DFT results

Crystal; Symmetry; Method; Result; experiment
LiNpS2; I41/amd; r2SCAN meta-GGA; "field gradient Vzz (Li) 0.037 ×10²¹ V/m²; field gradient's asymmetry (Li) 0.16; quadrupole coupling size (Li) 0.036 MHz; highest NQR line (Li) 0.018 MHz; field gradient Vzz (S) 1.26 ×10²¹ V/m²; field gradient's asymmetry (S) 0.47"; -
CH3KO4S; P2_1/c, no. 14; r²SCAN+rVV10; "field gradient Vzz (S) 6.03 ×10²¹ V/m²; field gradient's asymmetry (S) 0.12; quadrupole coupling size (S) 10.1 MHz; highest NQR line (S) 5.07 MHz"; -
Zr3RuAl3Si2; P-62m, no. 189; r2SCAN meta-GGA; "field gradient Vzz (Si) -2.28 ×10²¹ V/m²; field gradient's asymmetry (Si) 0.00"; -
ferroelectric lithium niobate; R3c, no. 161; r2SCAN meta-GGA; "field gradient Vzz (Li) 0.057 ×10²¹ V/m²; field gradient's asymmetry (Li) 0.00; quadrupole coupling size (Li) 0.055 MHz; highest NQR line (Li) 0.028 MHz; field gradient Vzz (Nb) 3.25 ×10²¹ V/m²; field gradient's asymmetry (Nb) 0.00"; quadrupole coupling = 0.0552 MHz (for Li, for ⁷Li)